Calculated properties

Formula, Symmetry, System, Theory, Remark, Highest zone-center phonon frequency [cm-1], experiment
trigonal W3S2Se4, #156, lattice parameters set to Pt3S2Se4 values, rVV10, without LO-TO splitting, 290, -
monoclinic copper gallium sulfide (CuGaS2), #9, -, PBEsol, doubtful: it relaxed to a cell whose proportions differ from the given one's by over 8%; without LO-TO splitting, 355, "CuGaS2 (chalcopyrite, I-42d): highest zone-centre phonon 372 cm⁻¹ (Raman spectroscopy)"
zinc-blende ZnS, -, under +4.5% shear between [110] and [001], PBEsol, without LO-TO splitting, 283, "unstrained ZnS (F-43m): highest zone-centre phonon 278 cm⁻¹ (at 16 K, by Raman scattering)"
tetragonal VWGe2Si2, #99, -, PBEsol, without LO-TO splitting, 396, -